Calculated properties

compound & symmetry & system & functional & remark & calculated E_gap [eV] & measured \\
\hline
orthorhombic Y₃GaInN₅ & No. 44 & - & HSE06 hybrid DFT & - & 1.68 & - \\
trigonal LaTiTaO₆ & No. 163 & - & GW (G₀W₀@r2SCAN) & - & 5.55 & - \\
tetragonal Ba₄Ge₃O₁₀ & No. 139 & +1.5% axial strain in the [110] direction & SCAN & - & 0.94 & - \\
tetragonal GaBN₂ & No. 115 & - & HSE06 hybrid DFT & - & 4.41 & - \\
hexagonal ZnTi₅ & No. 187 & with the lattice vectors of MgTi₅ & HSE06 hybrid DFT & - & 0.00 & - \\
tetragonal Mo₅W₃ & No. 123 & with the lattice vectors of Ta₅W₃ & HSE06 hybrid DFT & - & 0.00 & - \\
cubic NbCuCo₄ & No. 216 & - & PBEsol+SOC & - & 0.00 & - \\
Cu2CdGeTe4 & I-42m & -1.6% uniaxial strain along [001] & evGW@r2SCAN & - & 0.30 & - \\
hexagonal Sr₂CuGa₃ & No. 187 & - & HSE06 hybrid DFT & - & 0.00 & - \\
cubic KTaO₃ & - & uniaxial strain ∥ [110]: +1.5%, transverse dimensions constant & WC & - & 2.06 & unstrained KTaO3 (Pm-3m): band gap 3.5 eV (powder, diffuse reflectance) \\
3R-MoTe2 & R3m & +3% biaxial strain in the (0001) plane & B3LYP & - & 1.22 & MoTe2 (P63/mmc): band gap 0.85 eV (ionic gate spectroscopy) \\
tetragonal Ta₂Pd & No. 129 & under +1.5% shear between [001] and [100] & HSE06 hybrid DFT & - & 0.00 & - \\
trigonal CdHgS₂ & No. 156 & -1.2% equibiaxial strain in (0001) & DFT-LDA & doubtful: the gap is so narrow that the bands may be crossed or inverted & 0.14 & - \\
CdSiP2 & I-42d & - & PBE0 & - & 2.68 & band gap 2.2 eV \\
tetragonal BaCaO₂ & No. 123 & - & HSE06 hybrid DFT & - & 3.38 & - \\
tetragonal Ti₃Pd₅ & No. 123 & -0.8% equibiaxial strain in (110) & HSE06 hybrid DFT & - & 0.00 & - \\